Computed values

ordered Cd0.75Zn0.25S (R-3m), pressurized to 12 GPa
functional: GW (G0W0 from r2SCAN)
optical absorption threshold at 10 per micron: 3.862 eV
R at 589 nm: 23.57 %
refractive index at a wavelength of 589 nm: 2.887
imaginary refractive index (589 nm): 0.008
refractive index at a wavelength of 193 nm: 2.010
imaginary refractive index (193 nm): 2.641

SrAuS2 (C2/m)
functional: HSE06
E_f: -1.16 eV/atom

Hf2ZrTi3Sn3 (Amm2)
functional: PET-MAD-S 1.6 (machine-learned potential)
mean atomic volume: 20.7 Å³ per atom

RbLi2BrCl2 (Immm), +1.6% strain applied along the [010] axis
functional: GGA-PBEsol
E_strained − E_unstrained: 0.458 meV per atom
uniaxial stress (+ tensile, − compressive): 0.382 GPa

Hf2TaS2Se4 (P3m1), +0.8% strain applied along the [0001] axis
functional: vdW-DF-C09
N(E) within ~0.2 eV of EF: 0.306 states/eV per atom

Sr4Te3 (R-3m)
functional: GAM
remark: without LO-TO splitting
highest-frequency Γ mode without LO–TO splitting: 143 cm^-1

YZrPt6 (P4/mmm)
functional: MACE-MPA-0 (machine-learned potential)
E_f: -1.03 eV/atom

C18H12N6NiS4 (P-1)
functional: LDA
mean atomic volume: 11.3 Å³ per atom
experiment: volume 12.39 Å³/atom (15 K, diffraction)

KBrCl6 (C2/m), sheared by +4.5% between the [100] and [010] axes
functional: r²SCAN
calculated band gap Eg: 2.30 eV

gamma''-NbNi3 (I4/mmm), +2% strain applied along the [001] axis
functional: r²SCAN
N(E) within ~0.2 eV of EF: 0.398 states/eV per atom
average Fermi velocity: 4.194 10⁵ m/s
E_strained − E_unstrained: 3.091 meV per atom
uniaxial stress (+ tensile, − compressive): 4.312 GPa

Hf2Cu2GeSiAs2 (P-4m2)
functional: LDA (VWN)
N(E) within ~0.2 eV of EF: 0.174 states/eV per atom

La2Zn2Cu (C2/m)
functional: GGA-PBEsol
wavenumber of the lowest-lying optical phonon at the Brillouin zone centre (negative if imaginary): 38.56 cm^-1

SrCa2YTe4 (P2/m)
functional: MACE-MPA-0 (machine-learned potential)
wavenumber of the lowest-lying optical phonon at the Brillouin zone centre (negative if imaginary): 55.76 cm^-1

ScAuCd (P4/mmm)
functional: r²SCAN
mass per unit volume: 9.995 g/cc
mean distance to the closest neighbouring atom: 2.948 Å
lattice parameter a: 3.587 Å
c lattice constant: 9.151 Å
average Cd-site bond length (10 nearest neighbors): 2.991 Å

AuSi4P2 (C2/m)
functional: HSE03+SOC
calculated band gap Eg: 0.00 eV

Fr2TiH6 (P-3m1), on the lattice of Fr2HfH6
functional: GGA-PBEsol
VRH shear modulus G: 7.58 GPa
Hill Young's modulus EH: 18.45 GPa
second-order elastic constant C11: 27.77 GPa
second-order elastic constant C12: 9.08 GPa
second-order elastic constant C13: 5.31 GPa